DFT results

mBEEF run on SrI2 [R-3m], sheet, 2 layers finished: ionization energy = 7.4 eV
LDA run on Sn3S4Se2, ultrathin sheet finished: ionization energy = 6.4 eV
r2SCAN run on ordered MoS0.5SeTe0.5, substitutional Br impurity at the S site in a sheet, 25% Br doping (remark: doubtful) finished: ionization energy = 3.9 eV
HSE06 run on BaCuAs [I41md], (110)-oriented surface, 4.7-Å-thick slab finished: ionization energy = 3.1 eV
LDA run on GeTiSe3 [R-3], sheet, 2 layers finished: ionization energy = 5.4 eV
r2SCAN+SOC run on ceria (CeO2) [Fm-3m], (111) surface, 9.3 Å film finished: ionization energy = 6.5 eV; vs experiment: CeO2 (Fm-3m): ionisation energy = 7.7 eV (film, (111) face, photoelectron spectroscopy)
rev-vdW-DF2 run on CaMgS2 [Cmcm], (001)-oriented surface, 10.9-Å-thick slab finished: ionization energy = 5.4 eV
HSE06 run on perovskite CaHfS3, (100)-oriented surface, 7.0-Å-thick slab finished: ionization energy = 6.5 eV